Simulation summary

When cubic double perovskite lead scandium niobate is calculated with r²SCAN, the computed band gap is 3.07 eV. In experiments on Pb2ScNbO6 (alloy, Pm-3m), the band gap is 3.2 eV (optical absorption edge).
We ran GGA-PBEsol on CdInPS (R3m) (+2.4% uniaxial strain along [0001]) and found that its volume is 25.3 Å³/atom.
When silica (SiO2) (P6322, No. 182) (+3.38% shear deformation between [11-20] and [1-100]) is calculated with r²SCAN, the lowest optical phonon at the zone centre (negative if imaginary) is 16.82 cm⁻¹ and the long-wavelength refractive index (mean over directions) is 1.448. Experiment gives unstrained SiO2 (amorphous) a refractive index of 1.46 (glass).
We ran OFR2 on aluminum (Al) (Fm-3m, No. 225) (uniaxial ε_[111] = -3.6%, ε_⊥ = 0) and found that its density of states within about 0.2 eV of the Fermi level is 0.361 states/eV per atom, its mean Fermi velocity is 14.70 10⁵ m/s, its Drude plasma energy (mean over directions) is 12.22 eV, its Drude plasma energy (in the basal plane) is 12.41 eV, its Drude plasma energy (along c) is 11.82 eV and its resistivity times mean free path, ρλ (mean over directions) is 5.292 10⁻¹⁶ Ω m². In the lab, unstrained Al (Fm-3m) shows a plasma energy of 14.76 eV (Drude fit to measurements, epsilon infinity taken as 1), a plasma energy of 14.98 eV, a plasma energy of 14.76 eV (Drude parameter) and a product of resistivity and mean free path of 7.6 10⁻¹⁶ Ω m² (single crystal, by Fuchs' model, residual resistivity against thickness).
When La3ZnCd2 (P4/mmm, No. 123) is calculated with r²SCAN, the elastic constant C33 is 61.14 GPa, the elastic constant C44 is 33.22 GPa, the Drude plasma energy (mean over directions) is 3.460 eV, the Drude plasma energy (in the basal plane) is 3.405 eV, the Drude plasma energy (along c) is 3.568 eV and the resistivity times mean free path, ρλ (mean over directions) is 17.32 10⁻¹⁶ Ω m².
When LaAgZnIn (F-43m, No. 216) is calculated with mTASK, the computed band gap is 0.00 eV.
When ScBiSb2Se2Te4 (Pm, No. 6) (+1.5% isotropic strain within the (010) plane) is calculated with r2SCAN+D3(BJ), the longest distance from Bi to its first shell of neighbours is 3.269 Å and the strain normal to the (010) plane is -0.569 %.
When LaZn (Pm-3m) is calculated with AM05, the density of states within about 0.2 eV of the Fermi level is 1.019 states/eV per atom and the mean Fermi velocity is 4.210 10⁵ m/s.
When AlN (Fm-3m) (-1% biaxial strain in the (110) plane) is calculated with MEAM (force field), the volume is 8.4 Å³/atom. In experiments on unstrained AlN (P63mc), the volume is 10.43 Å³/atom (diffraction).
When D03 Fe3Ga (pressurized to 6 GPa) is calculated with r²SCAN, the lattice constant a is 5.729 Å, the density is 8.381 g/cm³, the mean distance to the nearest neighbour is 2.481 Å, the shortest distance from Ga to its first shell of neighbours is 2.481 Å, the longest distance from Ga to its first shell of neighbours is 2.481 Å and the change in volume is -3.331 %. In the lab, Fe3Ga (Fm-3m) at ambient pressure shows a = 5.812 Å.
We ran GGA-PBEsol on GeSiO4 (Cmmm, No. 65) (remark: without LO-TO splitting) and found that its top optical phonon is 872 cm-1.
We ran r2SCAN+D3(BJ) on KBaP (F-43m, No. 216) and found that its computed band gap is 1.52 eV.
We ran HSE on AgCu (R-3m, No. 166) and found that its volume is 15.1 Å³/atom.
When K3Lu3SeS5 (P31m) is calculated with GGA-PBEsol, the longitudinal speed of sound in a polycrystal is 4.114 km/s, the transverse speed of sound in a polycrystal is 2.379 km/s and the elastic Debye temperature is 269.6 K.
When ZrTa (P4/nmm, No. 129) is calculated with r²SCAN, the resistivity times mean free path, ρλ (in the basal plane) is 6.168 10⁻¹⁶ Ω m² and the resistivity times mean free path, ρλ (along c) is 12.43 10⁻¹⁶ Ω m².
When Ba2CuAgCd2S5 (Cm, No. 8) is calculated with r2SCAN+D4, the energy of formation is -1.29 eV/atom.
When SrMgNI (P-3m1, No. 164) is calculated with TM (remark: doubtful), the hole mass (harmonic mean over directions) is 3.220 m_e.
We ran GGA-PBEsol on CdBe2Zn2Se5 (R3m) (remark: without LO-TO splitting) and found that its top optical phonon is 540 cm-1.
When V2SiMoC4 (P3m1, No. 156) (under biaxial strain of -1.5% in the (0001) plane, other dimensions fixed) is calculated with SCAN+rVV10, the density of states within about 0.2 eV of the Fermi level is 0.422 states/eV per atom, the energy relative to the unstrained cell is 8.222 meV/atom and the mean in-plane stress, positive in tension is -7.798 GPa.
We ran LDA on lutetium oxyiodide (LuOI) (P4/nmm, No. 129) (lattice parameters set to LaOI values) and found that its computed smallest direct gap is 2.797 eV.
We ran r²SCAN on MgHgZn2Te4 (R3m, No. 160) and found that its lowest optical phonon at the zone centre (negative if imaginary) is 22.79 cm⁻¹ and its lattice thermal conductivity across the c axis at 300 K is 2.813 W/(m K).
We ran PET-OMAD-S (machine-learned potential) on Tl2SeI4 (I4/mmm, No. 139) and found that its energy of formation is -0.46 eV/atom.
When Mg6Se5S (P-62m) is calculated with GGA-PBEsol, the static permittivity is 15.4.
When TaTe2H (R3m, No. 160) is calculated with SCAN (remark: doubtful: it includes the strain energy of another functional's geometry), the energy of formation is -0.42 eV/atom.